DFT results

CrNb4TaN6 in #156 (uniaxial [11-20] strain of +1.6%) was studied in LDA, where its calculated Eg equals 0.00 eV.
MgP2O6 in #136 was studied in MACE-MPA-0 (machine-learned potential), where its compression modulus equals 230 GPa.
full-Heusler SnMnNi2 was studied in GGA-PBEsol, where its DOS within ~0.2 eV of EF equals 0.654 states/eV per atom, its mean Fermi velocity ⟨vF⟩ equals 4.462 10⁵ m/s, its spin polarization near the Fermi level equals -25.80 % and its largest on-site spin moment equals 3.565 μ_B.
Within rev-vdW-DF2, ZnPbS2 in #187 is found to have a mean atomic volume of 27.8 Å³/atom.
InAlAsSb in R3m was studied in SCAN, where its mean atomic volume equals 28.7 Å³/atom.
Within PET-MAD-S 1.6+D3(BJ) (machine-learned potential), MoSTe in #160 ((0001) biaxial strain, ε∥ = -2.4%, ε⊥ = 0) (remark: without LO-TO splitting) is found to have a highest optical phonon frequency at Γ of 404 cm-1.
Within GGA-PBE, In2TeS in R-3m is found to have a DOS within ~0.2 eV of EF of 0.531 states/eV per atom and a mean Fermi velocity ⟨vF⟩ of 6.663 10⁵ m/s.
Lu4Ti3O12 in R-3 was studied in GGA-PBE (remark: without LO-TO splitting), where its highest optical phonon frequency at Γ equals 741 cm-1.
BiSbTe3 in R3m (+1.5% uniaxial strain along [1-100]) was studied in PBE+D3(BJ), where its mean lateral strain ε_lat equals -0.492 %.
Measurements on TiN (Fm-3m) find a bulk modulus of 282 GPa (powder, radial X-ray diffraction in a diamond-anvil cell at 54.7 degrees). Within GGA-PBEsol, rock-salt TiN in #225 is found to have a compression modulus of 302 GPa.
Within GGA-PBEsol, ordered In0.5Ga0.5N in #186 (remark: doubtful: the gap is so narrow that the bands may be inverted) is found to have an electron effective mass of 0.07 mₑ.
Within MACE-MPA-0 (machine-learned potential), FeCuBaYO5 in #99 (uniaxial [001] strain of -1.5%) (remark: doubtful: it relaxed to a cell whose proportions differ from the given one's by over 8%) is found to have an E(ε) − E(0) of 0.736 meV per atom and a tension-positive uniaxial stress of -1.105 GPa.
In the lab, ZrSb2 (Pnnm) shows a volume of 24.13 Å³/atom (diffraction). ZrSb2 in #70 was studied in GGA-PBE, where its mean atomic volume equals 23.5 Å³/atom.
Experiment gives Ni2Fe (alloy, Fm-3m) a saturation moment per atom of 1.444 μB (2 K, SQUID). Ni2Fe in #69 was studied in GGA-PBEsol, where its magnetic moment per atom equals 1.26 Bohr magnetons per atom.
Sn2MnLiF11 in #12 was studied in r²SCAN, where its calculated lowest unoccupied minus highest occupied band energy on the Brillouin-zone sampling grid (can exceed the band gap, 0 if smaller than 0.1 eV) equals 1.61 eV.
In2Ga3TiSb6 in Pmm2 was studied in GGA-PBEsol, where its mean atomic volume equals 30.9 Å³/atom.
Sn2Ge5Si5 in Pm was studied in GGA-PBE (remark: doubtful: it includes the strain energy of another functional's geometry), where its enthalpy of formation equals 0.10 eV per atom.
Ti2Ta2Si3Ge in Pmm2 was studied in PET-OMat-S (machine-learned potential) (remark: without LO-TO splitting), where its highest optical phonon frequency at Γ equals 413 cm-1.
SnZnCdO4 in #74 was studied in LDA, where its calculated Eg equals 0.42 eV.
Ru3Pt in Imm2 was studied in GGA-PBEsol, where its lattice parameter a equals 2.712 Å, its b-axis lattice constant equals 8.623 Å, its unit-cell edge length c equals 4.695 Å, its ρ equals 15.07 g/cc and its mean nearest-neighbour (NN) spacing equals 2.642 Å.
Experimentally, Ba0.5Sr0.5TiO3 (alloy, Pm-3m) has a smallest direct gap of 3.96 eV (film, optical transmittance). ordered Ba0.5Sr0.5TiO3 in #99 (uniaxial [100] strain of +2.4%) was studied in GGA-PBE, where its calculated min. direct gap equals 2.313 eV.
Within MACE-MPA-0 (machine-learned potential), Hg2AsF in R3m (at 10 GPa) is found to have a mean atomic volume of 17.2 Å³/atom.
Within PET-MAD-S 1.6+D3(BJ) (machine-learned potential), trigonal Se (+1.6% equibiaxial strain in (0001)) (remark: doubtful: it relaxed to a cell whose proportions differ from the given one's by over 8%) is found to have a lowest optical-branch frequency at the BZ center (negative for an imaginary mode) of 89.22 cm-1.
ordered In0.2Ga0.8P in #44 was studied in GGA-PBE, where its electron effective mass equals 0.09 mₑ.
Zn2SeTe in P3m1 (-2% biaxial strain in the (10-10) plane) was studied in PET-OMAD-S (machine-learned potential), where its E(ε) − E(0) equals 6.303 meV per atom and its average in-plane normal stress (+ tensile, − compressive) equals -2.040 GPa.
Within PET-OMat-S (machine-learned potential), VHfO4 in #4 (+1% equibiaxial strain in (010)) is found to have a mean atomic volume of 11.6 Å³/atom.
ScYSi2O7 in #5 was studied in GGA-PBEsol, where its mean atomic volume equals 12.1 Å³/atom.
In experiments on ZrSiO4 (phase not stated), the electronic permittivity is 3.8 (refractive index squared). Within GGA-PBE, ZrSiO4 in F-43m is found to have an average high-frequency dielectric constant of 2.309.
Within GGA-PBEsol, NiCuO2 in #123 (remark: doubtful) is found to have a mean atomic volume of 8.8 Å³/atom.
Within GGA-PBEsol, Sn2CdO5 in #63 (remark: doubtful: the gap is so narrow that the bands may be inverted) is found to have an electron effective mass of 0.16 mₑ.
WC-type VN was studied in r²SCAN (remark: doubtful), where its DOS within ~0.2 eV of EF equals 0.118 states/eV per atom.
ordered PbZr0.5Ti0.5O3 in #107 (uniaxial [001] strain of +1.5%) was studied in HSE, where its calculated min. direct gap equals 4.365 eV.